In experiments on Mg3Al2Si3O12 (Ia-3d), the shear modulus is 90 GPa (garnet), the Poisson's ratio is 0.274 (295 K, Voigt-Reuss-Hill average of measured elastic constants), the C11 is 295 GPa (pyrope, garnet, single crystal, 298 K) and the C12 is 111.1 GPa (pyrope, garnet, single crystal, 298 K). We ran SCAN on Mg3Al2Si3O12 (Ia-3d) and found that its rigidity modulus μ of the isotropic aggregate is 94.1 GPa, its Young's modulus (isotropic average) is 240 GPa, its ν_iso is 0.277, its C11 is 309 GPa, its C12 is 115 GPa and its C13 is 115 GPa.
We ran DFT-PBEsol on FeGdO₃ (Pnma, #62) and found that its spin moment of gadolinium is 6.77 μB and its spin moment of iron is 3.44 μB.
Experimentally, F2Ni (P42/mnm) has a formation enthalpy of -651 kJ/mol, or -2.25 eV/atom (298 K, thermochemical tables). When rutile F₂Ni (P4₂/mnm, #136) is calculated with DFT (LDA), the E_f is -1.76 eV/atom.
We ran RPBE on TlAsS2 (P21/c) (remark: it relaxed far from the starting structure) and found that its E_f is -0.28 eV/atom.
Measurements on VMoO5 (P4/n) find an ordered moment of 0.41 μB (for V, 2 K, neutron powder diffraction). We ran DFT-HSE06 on VMoO5 (P4/n) and found that its spin moment of vanadium is 0.66 μB.
When CsCl-type CuY is calculated with r2SCAN+rVV10, the binding energy per atom relative to free atoms is 4.45 eV/atom.
When SSm (Fm-3m) is measured, the Debye temperature is 268 K (NaCl structure, from elastic constants). We ran PBE0 on NaCl-type SSm (explicit 4f valence electrons) and found that its θ_D is 277 K.
In experiments on GaS (P63/mmc), a = 3.59 Å. We ran r2SCAN+D3 on β-GaS (P63/mmc) and found that its a is 3.578 Å and its lattice parameter c is 15.553 Å.
Experimentally, CsHoTe3Zn (Cmcm) has a band gap of 2.12 eV (approximate value). We ran CAM-B3LYP on CsHoTe₃Zn (Cmcm, #63) (r2SCAN+rVV10 optimized structure) (remark: 4f levels left out) and found that its theoretical E_g (direct) is 4.61 eV.
We ran RPBE on filled skutterudite LaOs₄Sb₁₂ and found that its E_f is -0.16 eV/atom.
In experiments on O3SiSr (C2/c), the volume is 14.87 Å³/atom (293 K, diffraction). When pseudowollastonite-type O₃SiSr is calculated with rVV10, the V/N is 15.2 A^3/atom.
When orthorhombic AsCr is calculated with RPBE, the C33 is 132 GPa, the C44 is 45.8 GPa and the C66 is 93.5 GPa.
We ran vdW-DF2 on 1T-Cl₂V and found that its V/N is 23.0 A^3/atom.
Measurements on Ba3Dy2P4S16 (Pbcn) find a = 19.112, b = 10.265, c = 12.602 Å (293 K, diffraction, on the paper's own axes). We ran r2SCAN+D4 on Ba₃Dy₂P₄S₁₆ (Pbcn, #60) and found that its a is 19.138 Å, its cell length b is 10.268 Å and its lattice parameter c is 12.621 Å.
When H2O4PRb (I-42d) is measured, the formation enthalpy is -1569.7 kJ/mol, or -2.0336 eV/atom (298 K). When H₂O₄PRb (I-42d, #122) is calculated with DFT-HSE06, the E_f is -1.89 eV/atom.
When chalcopyrite AgGaTe₂ is calculated with revPBE+D3 (remark: without LO-TO splitting), the maximum zone-center phonon frequency (no LO-TO splitting) is 209 1/cm.
Experiment gives BaF4Mg (Cmc21) an optical gap of 9.5 eV (absorption onset from transmission and excitation spectra). When BaF₄Mg (Cmc2₁, #36) is calculated with r2SCAN0, the theoretical band gap is 10.67 eV.
In the lab, AuCl3 (P21/c) shows a formation enthalpy of -117.6 kJ/mol, or -0.3047 eV/atom (298.15 K). When AuCl₃ (P2₁/c, #14) is calculated with vdW-DF2, the E_f is -0.47 eV/atom.
We ran LAK on orthorhombic MnO₃Tb (remark: 4f moments left out) and found that its net spin moment is 0.80 μB/atom.
Experimentally, O4SeSr (P21/c) has a formation enthalpy of -1156 kJ/mol (monoclinic). We ran revPBE on monazite-type O₄SeSr and found that its E_f is -1.54 eV/atom.
In the lab, CuFeO2 (R-3m) shows an ordered moment of 4.4 μB (for Fe, by neutron diffraction). When 3R-CuFeO₂ is calculated with BEEF-vdW, the spin moment of iron is 3.70 μB.
When Ni2NbAl (Fm-3m) is calculated with vdW-DF2, the net spin moment is 0.00 μB/atom.
We ran revPBE+D3 on ordered chalcopyrite P₂SnZn (remark: the highest polar mode's) and found that its ω_TO(Γ) is 365 1/cm.
In experiments on Cs2CuNbSe4 (Fddd), the volume is 33.39 Å³/atom (293 K, diffraction). We ran DFT (LDA) on Cs2CuNbSe4 (Fddd) and found that its V/N is 30.6 A^3/atom.